{"compound": "Cu₂TaTiGe₄", "space_group": "#99", "method": "r2SCAN-L", "electronic DOS in a window of about ±0.2 eV centered on the Fermi energy [states/eV per atom]": 0.200}
{"compound": "L21 AlCo₂Ti", "system": "(001) biaxial strain, ε = +2.4%", "method": "DFT (PBEsol)", "electronic DOS in a window of about ±0.2 eV centered on the Fermi energy [states/eV per atom]": 0.559, "average Fermi velocity [10⁵ m/s]": 2.630, "spin polarization near E_F [%]": 43.85, "largest atomic spin magnetic moment [μB]": 0.555, "E_strain [meV/atom]": 12.92, "mean in-plane stress (negative in compression) [GPa]": 6.802, "observed": "unstrained AlCo2Ti (Fm-3m): ordered moment 0.35 μB (for Co)"}
{"compound": "Cu₂LaSi₃", "space_group": "#191", "method": "DFT (PBEsol)", "electronic DOS in a window of about ±0.2 eV centered on the Fermi energy [states/eV per atom]": 0.305, "modulus of rigidity (Hill average) [GPa]": 48.22, "isotropic Young's modulus in the Voigt–Reuss–Hill (VRH) scheme [GPa]": 127.1, "elastic constant C11 [GPa]": 166.8, "elastic constant C12 [GPa]": 92.43, "elastic constant C13 [GPa]": 76.81}
{"compound": "V₂CGe MAX phase", "method": "r2SCAN meta-GGA", "electronic DOS in a window of about ±0.2 eV centered on the Fermi energy [states/eV per atom]": 0.606}
{"compound": "GaNi₄Sc", "space_group": "#65", "method": "DFT-LDA", "electronic DOS in a window of about ±0.2 eV centered on the Fermi energy [states/eV per atom]": 0.588}
{"compound": "CrTi₂Mg", "space_group": "#123", "system": "lattice fixed to that of MgTi₂Mo", "method": "r2SCAN meta-GGA", "electronic DOS in a window of about ±0.2 eV centered on the Fermi energy [states/eV per atom]": 0.974, "average Fermi velocity [10⁵ m/s]": 2.030}
{"compound": "RhCu3", "space_group": "Pmm2", "method": "optB88-vdW", "electronic DOS in a window of about ±0.2 eV centered on the Fermi energy [states/eV per atom]": 0.698}
{"compound": "WHf₂VC₄", "space_group": "#47", "method": "rSCAN", "electronic DOS in a window of about ±0.2 eV centered on the Fermi energy [states/eV per atom]": 0.413}
{"compound": "La₃O₂S", "space_group": "#164", "method": "r2SCAN meta-GGA", "electronic DOS in a window of about ±0.2 eV centered on the Fermi energy [states/eV per atom]": 0.404, "intraband plasma frequency ω_p (isotropic average) [eV]": 4.068, "ab-plane unscreened plasma frequency [eV]": 3.642, "Drude ħω_p (c-axis component) [eV]": 4.808, "direction-averaged ρλ [10⁻¹⁶ Ω m²]": 18.10, "bulk resistivity × MFP, basal plane [10⁻¹⁶ Ω m²]": 20.86}
{"compound": "AlCu₂Ni₂", "space_group": "#139", "system": "(001) biaxial strain, ε = -2%", "method": "DFT (PBEsol)", "electronic DOS in a window of about ±0.2 eV centered on the Fermi energy [states/eV per atom]": 0.419, "E_strain [meV/atom]": 1.862, "mean in-plane stress (negative in compression) [GPa]": -0.665}
{"compound": "Ca2AgGa", "space_group": "P4/mmm", "method": "DFT (PBEsol)", "electronic DOS in a window of about ±0.2 eV centered on the Fermi energy [states/eV per atom]": 0.639, "modulus of rigidity (Hill average) [GPa]": 22.59, "isotropic Young's modulus in the Voigt–Reuss–Hill (VRH) scheme [GPa]": 57.67, "elastic constant C11 [GPa]": 84.25, "elastic constant C12 [GPa]": 11.89, "elastic constant C13 [GPa]": 32.59}
{"compound": "Mo2IrSi3", "space_group": "P4/mmm", "system": "+3% biaxial strain in the (110) plane", "method": "BEEF-vdW", "electronic DOS in a window of about ±0.2 eV centered on the Fermi energy [states/eV per atom]": 0.692, "E_strain [meV/atom]": 20.28, "mean in-plane stress (negative in compression) [GPa]": 7.353}
{"compound": "HfGe", "space_group": "Cmcm", "method": "WC", "electronic DOS in a window of about ±0.2 eV centered on the Fermi energy [states/eV per atom]": 0.341}
{"compound": "MnAu2", "space_group": "I4/mmm", "method": "HSE06 hybrid DFT", "electronic DOS in a window of about ±0.2 eV centered on the Fermi energy [states/eV per atom]": 0.301, "spin polarization near E_F [%]": -21.84, "largest atomic spin magnetic moment [μB]": 4.440, "observed": "ordered moment 3.04 μB (tetragonal, for Mn, 290 K)"}
{"compound": "NiCuSb2", "space_group": "P-3m1", "system": "+2% biaxial strain in the (11-20) plane, other dimensions held", "method": "rev-vdW-DF2", "electronic DOS in a window of about ±0.2 eV centered on the Fermi energy [states/eV per atom]": 0.422, "average Fermi velocity [10⁵ m/s]": 6.760, "E_strain [meV/atom]": 10.06, "mean in-plane stress (negative in compression) [GPa]": 3.667}
{"compound": "V4Au2CN", "space_group": "P-3m1", "method": "DFT (PBEsol)", "electronic DOS in a window of about ±0.2 eV centered on the Fermi energy [states/eV per atom]": 0.601, "modulus of rigidity (Hill average) [GPa]": 99.16, "isotropic Young's modulus in the Voigt–Reuss–Hill (VRH) scheme [GPa]": 258.6, "elastic constant C11 [GPa]": 368.8, "elastic constant C12 [GPa]": 140.3, "elastic constant C13 [GPa]": 148.5}
{"compound": "NbMo₂TiC₄", "space_group": "#25", "method": "HISS", "electronic DOS in a window of about ±0.2 eV centered on the Fermi energy [states/eV per atom]": 0.317}
{"compound": "AuCrZr₂", "space_group": "#225", "method": "MS-B86bl", "remark": "doubtful: a missing or small moment may come from starting with too little spin, or none", "electronic DOS in a window of about ±0.2 eV centered on the Fermi energy [states/eV per atom]": 0.943, "average Fermi velocity [10⁵ m/s]": 3.217}
{"compound": "VMoSe₂Te₂", "space_group": "#156", "method": "r2SCAN+rVV10", "electronic DOS in a window of about ±0.2 eV centered on the Fermi energy [states/eV per atom]": 0.138, "spin polarization near E_F [%]": 34.94, "largest atomic spin magnetic moment [μB]": 1.132}
{"compound": "CuAuHf₂", "space_group": "#123", "method": "DFT (PBEsol)", "electronic DOS in a window of about ±0.2 eV centered on the Fermi energy [states/eV per atom]": 1.104, "average Fermi velocity [10⁵ m/s]": 2.759, "modulus of rigidity (Hill average) [GPa]": 23.70, "isotropic Young's modulus in the Voigt–Reuss–Hill (VRH) scheme [GPa]": 67.56, "elastic constant C11 [GPa]": 161.2, "elastic constant C12 [GPa]": 145.6}
{"compound": "Ge₂O", "space_group": "#164", "method": "MS2", "electronic DOS in a window of about ±0.2 eV centered on the Fermi energy [states/eV per atom]": 0.351, "average Fermi velocity [10⁵ m/s]": 9.937}
{"compound": "TiNb₂SiC₄", "space_group": "#156", "system": "[11-20] axis strained uniaxially by +2.4%", "method": "MS1", "electronic DOS in a window of about ±0.2 eV centered on the Fermi energy [states/eV per atom]": 0.395, "E_strain [meV/atom]": 3.368, "uniaxial tensile stress (negative in compression) [GPa]": 3.235}
{"compound": "WZrSi", "space_group": "#46", "method": "DFT (PBEsol)", "electronic DOS in a window of about ±0.2 eV centered on the Fermi energy [states/eV per atom]": 0.553, "modulus of rigidity (Hill average) [GPa]": 106.0, "isotropic Young's modulus in the Voigt–Reuss–Hill (VRH) scheme [GPa]": 270.1, "intraband plasma frequency ω_p (isotropic average) [eV]": 2.576, "direction-averaged ρλ [10⁻¹⁶ Ω m²]": 26.50, "VRH Poisson's ratio": 0.274}
{"compound": "Pd₃Zn", "space_group": "#139", "method": "r2SCAN meta-GGA", "electronic DOS in a window of about ±0.2 eV centered on the Fermi energy [states/eV per atom]": 0.721, "average Fermi velocity [10⁵ m/s]": 3.007}